Simulation summary

Crystal & Space group & Case & Functional & Result & experiment \\
\hline
cuprite (Cu$_2$O) & - & +1% (001) biaxial strain & PBEsol & density 6.258 g/cm³; mean distance to the nearest neighbour 1.834 Å; shortest distance from O to its first shell of neighbours 1.834 Å; longest distance from O to its first shell of neighbours 1.834 Å; strain normal to the (001) plane -1.792 % & unstrained Cu2O (Pn-3m): density = 6.1 g/cm³ \\
NaCl-type CsF & - & - & PBEsol & density 4.771 g/cm³; mean distance to the nearest neighbour 2.979 Å; lattice constant a 5.958 Å; mean distance from the F site to its 6 nearest neighbours 2.979 Å & density = 4.64 g/cm³ (single crystal), a = 6.02 Å (NaCl structure, 293 K) \\
Bi$_2$ILuO$_4$ & #123 & - & PBEsol & density 9.178 g/cm³; mean distance to the nearest neighbour 2.415 Å; lattice constant a 3.868 Å; lattice constant c 9.481 Å; mean distance from the I site to its 20 nearest neighbours 3.768 Å & a = 3.872, c = 9.546 Å (diffraction) \\
cubic H$_2$La & - & +0.5% (001) biaxial strain & PBEsol & density 5.321 g/cm³; mean distance to the nearest neighbour 2.426 Å; shortest distance from La to its first shell of neighbours 2.426 Å; longest distance from La to its first shell of neighbours 2.426 Å; strain normal to the (001) plane -0.571 % & unstrained H2La (fcc, Fm-3m): density = 5.14 g/cm³ \\